Computed values

| crystal | space group | case | theory | cell volume per atom [Å³/atom] | experiment |
|---|---|---|---|---|---|
| h-boron nitride | P6₃/mmc, No. 194 | - | DFT-LDA | 8.8 | volume 9.04 Å³/atom (diffraction) |
| rock-salt cesium chloride | - | pressurized to 1.5 GPa | PET-OMAD-S (machine-learned potential) | 37.6 | CsCl (Fm-3m) at ambient pressure: volume 43.24 Å³/atom (diffraction) |